At the SCAN level, B2 TlBr (remark: without LO-TO splitting) shows a highest-frequency Γ mode without LO–TO splitting of 33 cm^-1. In experiments on it, the zone-centre TO phonon is 43 cm⁻¹ (infrared reflectivity oscillator fit).
At the LAK level, the potassium niobium oxide KNb3O8 [#63] (remark: without LO-TO splitting) shows a highest-frequency Γ mode without LO–TO splitting of 989 cm^-1.
According to HSE06, rock salt LiF (remark: without LO-TO splitting) has a highest-frequency Γ mode without LO–TO splitting of 287 cm^-1. Experiment gives LiF (Fm-3m) a highest zone-centre phonon of 305.2 cm⁻¹.
At the B3LYP level, zinc-blende InP [F-43m] (remark: without LO-TO splitting) shows a highest-frequency Γ mode without LO–TO splitting of 287 cm^-1. In experiments on InP (F-43m), the highest zone-centre phonon is 302 cm⁻¹ (zinc blende, confocal micro-Raman).
According to MS2, ferroelectric NaNO2 (remark: without LO-TO splitting) has a highest-frequency Γ mode without LO–TO splitting of 1354 cm^-1. When it is measured, the highest zone-centre phonon is 1327 cm⁻¹ (powder, Raman).
At the BEEF-vdW level, the tantalum nitride Ta3N5 [#63] (remark: without LO-TO splitting) shows a highest-frequency Γ mode without LO–TO splitting of 865 cm^-1. Measurements on Ta3N5 (orthorhombic Ta3N5, Cmcm) find a highest zone-centre phonon of 910 cm⁻¹ (film, 300 K, Raman spectroscopy).
According to vdW-DF2, NaCl-type AgF (remark: without LO-TO splitting) has a highest-frequency Γ mode without LO–TO splitting of 158 cm^-1. As measured, it has a zone-centre TO phonon of 176 cm⁻¹ (low temperature).
According to optB88-vdW, CaF2 [Fm-3m] (remark: without LO-TO splitting) has a highest-frequency Γ mode without LO–TO splitting of 325 cm^-1. Measurements on CaF2 (Fm-3m) find a highest zone-centre phonon of 323 cm⁻¹ (fluorite, single crystal, 300 K, Raman spectroscopy).
According to revPBE, the sodium titanium oxide Na2Ti3O7 [#11] (remark: without LO-TO splitting) has a highest-frequency Γ mode without LO–TO splitting of 856 cm^-1.
At the PBEsol, harmonic, on the crystal relaxed again in that level, RbCoF3 [Pm-3m] (remark: without LO-TO splitting) shows a highest-frequency Γ mode without LO–TO splitting of 373 cm^-1. Experimentally, it has a highest zone-centre phonon of 372.6 cm⁻¹ (infrared reflectivity fit).
According to optB86b-vdW, inverse spinel Fe2NiO4 [#74] (remark: without LO-TO splitting) has a highest-frequency Γ mode without LO–TO splitting of 614 cm^-1. Experiment gives Fe2NiO4 (inverse spinel, Fd-3m) a highest zone-centre phonon of 704 cm⁻¹ (single crystal, 300 K, polarized Raman spectroscopy).
At the HSEsol level, wolframite-type WMgO4 (remark: without LO-TO splitting) shows a highest-frequency Γ mode without LO–TO splitting of 953 cm^-1. Experiment gives it a highest zone-centre phonon of 916.8 cm⁻¹ (wolframite, single crystal, Raman scattering).